As measured, Au (Fm-3m) has a C44 of 42 GPa (cubic, single crystal, 296.5 K).
Task: estimate the RPBE result for Au.
Answer: elastic stiffness c33 134 GPa, elastic stiffness c44 22.2 GPa and elastic stiffness c66 22.2 GPa

In experiments on CdTe (F-43m), the C44 is 20.18 GPa (zinc blende, 298 K).
Task: estimate the vdW-DF2 result for CdTe.
Answer: elastic stiffness c33 37.9 GPa, elastic stiffness c44 15.4 GPa and elastic stiffness c66 15.4 GPa

Experiment gives Bi4Ge3O12 (I-43d) a C44 of 43.6 GPa (single crystal, 298 K).
Task: estimate the optB86b-vdW result for BGO (Bi4Ge3O12).
Answer: elastic stiffness c33 120 GPa, elastic stiffness c44 41.0 GPa and elastic stiffness c66 41.0 GPa

Q: What does rev-vdW-DF2 give for Lu2O3 (#206)?
A: The elastic stiffness c33 is 241 GPa, the elastic stiffness c44 is 79.3 GPa and the elastic stiffness c66 is 79.3 GPa.

Q: What does r2SCAN+D3 give for PrAlO3 (R-3c)?
A: The elastic stiffness c33 is 442 GPa, the elastic stiffness c44 is 133 GPa and the elastic stiffness c66 is 116 GPa.

Experiment gives SnS2 (P-3m1) a C33 of 39 GPa (2H (also labelled 1T), trigonal berndtite, single crystal, 295 K, rho*v_L^2 from time-domain Brillouin scattering velocity).
Q: What does PBE0 give for 2H-SnS2 (P-3m1)?
A: The elastic stiffness c33 is 2.7 GPa, the elastic stiffness c44 is 0.8 GPa and the elastic stiffness c66 is 43.4 GPa.

In the lab, RbCl (Fm-3m) shows a C44 of 4.753 GPa (NaCl type, single crystal, 298 K, adiabatic).
Q: What does DFT-r2SCAN give for rock-salt RbCl (#225)?
A: The elastic stiffness c33 is 40.3 GPa, the elastic stiffness c44 is 4.8 GPa and the elastic stiffness c66 is 4.8 GPa.

Q: What does DFT-PBEsol give for NaCrSi2O6 (#15)?
A: The elastic stiffness c33 is 272 GPa, the elastic stiffness c44 is 64.9 GPa and the elastic stiffness c66 is 96.1 GPa.